{"compound": "Tl2Ni3Se4", "space_group": "Fmmm", "method": "MACE-MPA-0 (machine-learned potential)", "E_form [eV/atom]": -0.3}
{"compound": "Ag9Li", "space_group": "Pmmm, No. 47", "system": "at the lattice parameters of Ag9Cu", "method": "r2SCAN", "nearest-neighbor distance averaged over all atoms [angstrom]": 2.830, "⟨d_NN⟩ (Li site, 12-fold coordination) [angstrom]": 2.839}
{"compound": "CH4N2Se", "space_group": "P4/nmm, No. 129", "method": "SevenNet-0+D3(BJ) (machine-learned potential)", "remark": "doubtful: it relaxed to a cell whose proportions differ from the given one's by over 8%", "C44 [GPa]": 8.11, "Hill-averaged Poisson ratio": 0.312}
{"compound": "C6H4N2O4", "space_group": "P21/c", "system": "at 1.5 GPa", "method": "r²SCAN+D3(BJ)", "computed E_g [eV]": 2.5}
{"compound": "CsCl3", "space_group": "R-3m, No. 166", "method": "PBEsol", "C11 [GPa]": 10.05, "C12 [GPa]": 8.74, "C13 [GPa]": 6.64, "C33 [GPa]": 9.73, "C44 [GPa]": -0.47}
{"compound": "Mg5Lu", "space_group": "P4/mmm", "method": "r2SCAN", "E_form [eV/atom]": 0.0}
{"compound": "InMnGaCl6", "space_group": "P312, No. 149", "system": "↑↓↑↓ spin stacking of (10-10) planes", "method": "HSE06", "magnetization M [μ_B/atom]": 0.0}
{"compound": "tantalum disulfide", "space_group": "R-3m, No. 166", "method": "HSE12", "computed E_g [eV]": 0.0}
{"compound": "Zn6GeO8", "space_group": "Fm-3m", "system": "at 6 GPa", "method": "N12", "volume [Å^3/atom]": 13}
{"compound": "Rb2GeClBr3", "space_group": "Immm", "system": "on the lattice of Cs2GeClBr3", "method": "HSE06", "remark": "doubtful", "reflectance at 589 nm [%]": 15.63, "optical constant k at λ = 589 nm": 0.004}
{"compound": "WMo3", "space_group": "P2/m, No. 10", "method": "EAM (force field)", "bulk elastic modulus [GPa]": 289}
{"compound": "Ti5Te4", "space_group": "I4/m", "method": "PBEsol", "volume [Å^3/atom]": 21, "expt.": "volume 21.65 Å³/atom (diffraction)"}